Calculated properties

[r2SCAN+rVV10] Si₉Sb in No. 10: density = 2.92 g cm⁻³, E_compound − E_competing phases = 66 meV per atom, crystal binding energy relative to isolated atoms = 4.55 eV per atom
[r2SCAN+rVV10] NaBiF4 in P3: bulk modulus B = 77 GPa
[r2SCAN+rVV10] Ag₃AuTe₂ in No. 4: average volume per atom = 23.1 Å³/atom; vs lab value: Ag3AuTe2 (I4132): volume = 23.37 Å³/atom (diffraction)
[r²SCAN] Mn₂Au₃ in No. 139: rigidity modulus = 35 GPa, E-modulus = 95 GPa
[r²SCAN] ScCrTcRu in No. 216: rigidity modulus = 84 GPa, E-modulus = 218 GPa
[r²SCAN] K₂CuAs in No. 63: calculated smallest direct gap = 1.46 eV
[r²SCAN] Y₃Mn₃Ga₂Ge in No. 189: heat of formation = -0.55 eV per atom
[r2SCAN+rVV10] Y₂Te₃ in No. 166: calculated offset of the lowest direct gap above the band gap Eg in a free-standing single layer = 0.71 eV, isolated-layer ionization energy IE (work function if metallic) = 6.18 eV, ΔE_vac across an isolated layer = 0.00 eV, calculated Eg(monolayer) − Eg(bulk) = 0.33 eV, total magnetic moment per area of an isolated single layer = 0 μB per nm²
[HSE06] KSrCl3 in R-3: calculated band-gap energy = 6.73 eV
[r²SCAN] Y₂Co₃ in No. 64: density = 6.52 g cm⁻³, crystal binding energy relative to isolated atoms = 4.60 eV per atom, density of states at the Fermi level = 0.68 per eV per atom
[GGA-PBE] RbZnSb in No. 194: heat of formation = -0.40 eV per atom
[r2SCAN+rVV10] Na₂AlF₅ in No. 123: average volume per atom = 12.9 Å³/atom
[r2SCAN+rVV10] K2CoO2 in Pnma: heat of formation = -1.30 eV per atom
[r2SCAN+rVV10] LaLuBi in No. 139: density = 9.28 g cm⁻³, E_compound − E_competing phases = 81 meV per atom, crystal binding energy relative to isolated atoms = 4.58 eV per atom, density of states at the Fermi level = 0.89 per eV per atom
[HSE06] RaBaTh2O6 in Imm2: heat of formation = -3.41 eV per atom
[r²SCAN] K2AuH4 in I4/mmm: density = 3.44 g cm⁻³, crystal binding energy relative to isolated atoms = 2.25 eV per atom, density of states at the Fermi level = 0.30 per eV per atom
[r2SCAN+rVV10] Tl2TiF6 in P-3m1: bulk modulus B = 40 GPa
[r²SCAN] La2Fe2Co12Cu3 in R3m: net magnetic moment μ = 1.31 μB/atom
[r2SCAN+U] CsMnF₄ in No. 127: density = 4.43 g cm⁻³
[r²SCAN] Cu₂Be₇Te₈ in No. 115: average volume per atom = 22.0 Å³/atom
[GGA-PBE] U₂CoNiSn₂ in No. 115: heat of formation = -0.15 eV per atom
[r²SCAN] PmBiO3 in Cm: average volume per atom = 16.9 Å³/atom
[GGA-PBE] CsFeF₄ in No. 63: density = 3.49 g cm⁻³, E_compound − E_competing phases = 18 meV per atom, crystal binding energy relative to isolated atoms = 4.15 eV per atom
[r²SCAN] MnNi₆Ge₆ in No. 191: largest atomic magnetic moment = 3.80 Bohr magnetons, saturation magnetization = 0.00 T, abs(P(EF)) = 0.0 %, E(lowest non-FM order) − E(FM) = -68.5 meV per magnetic atom